Calculated properties

According to HSE06, a (110)-oriented SrMg3Cu surface in No. 11 (8.1 Å thick layer) has a theoretical energy gap of 0.0 eV.
According to r2SCAN, an In atom occupying an Au lattice site (next to 4 Au and 8 Pd) in TiPd4Au3 in No. 12 (1 out of 12) has a mean density of states in a window of roughly ±0.4 eV centred on E_F of 0.479 states/eV per atom.
At the r²SCAN+SOC level, Au4Ag3In2 in No. 12 shows a volume of 18 A^3/atom.
At the r²SCAN+rVV10 level, a (001)-oriented YbNi4As2 surface in No. 136 (5.5 Å thick layer) shows a theoretical energy gap of 0.0 eV. In experiments on bulk YbNi4As2 (P42/mnm), the band gap is 0 eV (a metal, no gap).
At the WC level, a (100) thin film of Ba2OHI (thickness: approx. 12 Å, indexing: ordered cell, substitution: Ca for outermost Ba) shows a theoretical energy gap of 3.6 eV.
At the PBEsol level, Mg3Cu2In2 in No. 10 shows a length of lattice vector a of 3.150 Å, a unit-cell edge length b of 3.095 Å, a unit cell dimension c of 13.43 Å, a calculated density of 5.485 g/cc, an average nearest-neighbor distance ⟨d_NN⟩ of 2.805 Å and an avg. distance from Mg to its 4 NNs of 2.708 Å.
At the r²SCAN+D3(BJ) level, a Br atom occupying a S lattice site (site 5 of 6) in anorpiment (As2S3) in No. 2 (1 out of 24) shows a length of lattice vector a of 5.779 Å, a unit-cell edge length b of 8.793 Å, a unit cell dimension c of 10.52 Å, a mean distance between the dopant and its 2 nearest neighbours of 2.886 Å and a ΔV/V (per-atom volumes) of 1.250 %.
According to PBEsol, a neutral native Ga interstitial in YRh2GaSi in No. 129 (vs. pure elements, 30 atoms/cell) has a defect formation enthalpy ΔH_f of 2.0 eV.
According to r²SCAN+rVV10, a (010)-oriented Fe3CoNi6 surface in No. 11 (8.0 Å thick layer) has a mean density of states in a window of roughly ±0.2 eV centred on E_F of 0.658 states/eV per atom, a spin polarisation of the electronic states near the Fermi level of -60.87 % and a highest spin magnetic moment among all atomic sites of 3.210 μB.
At the r²SCAN+rVV10 level, a (11-20)-oriented NaGeP surface in No. 186 (10.9 Å thick layer) shows an ionization potential of 3.7 eV.
At the PBEsol level, a Co atom occupying a Mn lattice site in ordered Zr0.5Ti1.5Mn in No. 123 (Co doping level: 25%) shows a mean density of states in a window of roughly ±0.4 eV centred on E_F of 1.021 states/eV per atom.
At the r2SCAN level, ZrNb4Mn5 in No. 123 shows a softest optical mode frequency at q = 0 (negative if unstable) of 60.64 cm^-1.
At the HSE06 level, a (11-20)-oriented Ba2AuP surface in No. 160 (11.4 Å thick layer) shows a theoretical energy gap of 1.1 eV.
At the MS-B86bl level, a neutral Hf-site vacancy in ordered Hf0.5Zr0.5Al2 in No. 216 (supercell size: 24 atoms) shows a mean density of states in a window of roughly ±0.4 eV centred on E_F of 0.412 states/eV per atom.
At the PET-OMAD-S (machine-learned potential) level, a (100)-oriented BeZnS2 surface in No. 33 (12.4 Å thick layer) shows a surface energy per unit area of 0.5 J m-2.
At the HSEsol level, a (001)-oriented SrCuSn2 surface in No. 63 (4.5 Å thick layer) shows an E_vac − E_F of 3.9 eV.